DFT results

* Ti2GaSeS2 (C2, #5), under uniaxial strain of +2.4% in the [010] direction: DFT (r2SCAN) DOS within ~0.2 eV of EF 0.613 states/eV per atom
* RuCo (Pm, #6): RPBE DOS within ~0.2 eV of EF 1.338 states/eV per atom, spin polarization near EF -11.90 %, maximum atom-resolved spin moment 1.483 Bohr magnetons
* NbPF (P-6m2, #187): PBE+D3(BJ) DOS within ~0.2 eV of EF 0.427 states/eV per atom
* α-MnS (Fm-3m), at 6 GPa: r2SCAN+rVV10 (remark: not the ground state) DOS within ~0.2 eV of EF 0.284 states/eV per atom, avg. Fermi velocity vF 4.812 10⁵ m/s, spin polarization near EF 34.82 %, maximum atom-resolved spin moment 4.399 Bohr magnetons [experimental value: MnS (α, Fm-3m) at ambient pressure: ordered moment = 5 μB (for Mn, low temperature, neutron diffraction)]
* SnGeSi (Imm2): DFT-PBE DOS within ~0.2 eV of EF 0.076 states/eV per atom
* InSbPAs (Pmm2, #25), (010) plane strained biaxially by -0.75%: DFT-PBEsol DOS within ~0.2 eV of EF 0.295 states/eV per atom, strain energy per atom 0.965 meV/atom, mean biaxial stress (tension positive) -0.835 GPa
* Ba2FeVO6 (Pmm2): AM05+U DOS within ~0.2 eV of EF 0.076 states/eV per atom, spin polarization near EF 69.24 %, maximum atom-resolved spin moment 4.217 Bohr magnetons
* Pt4AgCuIn2 (P4/mmm, #123): DFT (LDA) DOS within ~0.2 eV of EF 0.236 states/eV per atom
* PaN (P63mc, #186): DFT-PBEsol DOS within ~0.2 eV of EF 1.251 states/eV per atom, avg. Fermi velocity vF 1.934 10⁵ m/s, Hill-averaged shear modulus GH 42.81 GPa, Young's modulus (Voigt–Reuss–Hill average) 116.7 GPa, E − E_rocksalt 575.9 meV/atom, νH 0.363
* IrRhCo2 (Cm, #8), under uniaxial strain of +2% in the [010] direction: WC DOS within ~0.2 eV of EF 1.437 states/eV per atom, avg. Fermi velocity vF 3.061 10⁵ m/s, spin polarization near EF -7.98 %, maximum atom-resolved spin moment 1.240 Bohr magnetons
* CaMoTe2Cl (I-4m2, #119): optB88-vdW DOS within ~0.2 eV of EF 0.813 states/eV per atom
* Ni5Ga3 (Cmmm), +2% uniaxial strain along [100]: revPBE DOS within ~0.2 eV of EF 0.467 states/eV per atom
* ordered IrGe0.5Si0.5 (P21, #4): DFT-PBE (remark: doubtful) DOS within ~0.2 eV of EF 0.121 states/eV per atom
* RhNiAl2 (P4/mmm, #123), +2.4% strain along the [001] axis, no transverse cell relaxation: WC DOS within ~0.2 eV of EF 0.437 states/eV per atom, avg. Fermi velocity vF 4.621 10⁵ m/s
* ReSnS2Se2 (P3m1, #156): DFT (r2SCAN) DOS within ~0.2 eV of EF 0.405 states/eV per atom, spin polarization near EF -6.76 %, maximum atom-resolved spin moment 2.034 Bohr magnetons
* LiMnAs (P4/nmm): DFT (r2SCAN) DOS within ~0.2 eV of EF 0.498 states/eV per atom, spin polarization near EF -23.77 %, maximum atom-resolved spin moment 2.403 Bohr magnetons [experimental value: LiMnAs (tetragonal, antiferromagnetic, P4/nmm): ordered moment = 3.72 μB (for Mn, 1.6 K, neutron powder diffraction)]